Computed values

Within r2SCAN+D3(BJ)-ATM+SOC, trigonal RhCaTlI<sub>6</sub> (space group P312) is found to have an E<sub>f</sub> of -1.08 eV atom⁻¹.
tetragonal TlK<sub>2</sub>PO<sub>4</sub> (space group I-42m) was studied in HSEsol, where its lowest zone-center optical phonon frequency (negative if imaginary) equals -79.41 cm-1.
trigonal ZrIn<sub>2</sub>F<sub>6</sub> (space group P-3m1) (-2.4% biaxial strain in the (0001) plane) was studied in r2SCANh, where its computed electronic band gap equals 3.86 eV.
Within r2SCAN+D4, Li6PO5I (space group F-43m) is found to have a lowest zone-center optical phonon frequency (negative if imaginary) of 129.3 cm-1, a direction-averaged optical dielectric constant of 2.962, a zero-frequency electronic refractive index (directional average) of 1.721 and an extraordinary minus ordinary refractive index of 0.000.
MgZnTiSnO6 (space group R3) was studied in AM05, where its electron effective mass m* equals 0.97 m_0.
rhombohedral InCd<sub>2</sub>SbO<sub>6</sub> (space group R3) was studied in DFT-PBEsol, where its electron effective mass m* equals 0.16 m_0.
Within BEEF-vdW, CdI2-type silicon(IV) sulfide (-0.5% uniaxial strain along [11-20]) (remark: without LO-TO splitting) is found to have a highest phonon wavenumber at q = 0 (without LO–TO splitting) of 566 cm-1. In the lab, unstrained SiS2 (bulk chain structure of edge-sharing tetrahedra, Ibam) shows a highest zone-centre phonon of 630 cm⁻¹ (Raman).
monoclinic ScSbS<sub>2</sub> (space group C2/c) was studied in DFT-r2SCAN, where its volume equals 23.8 Å³ per atom.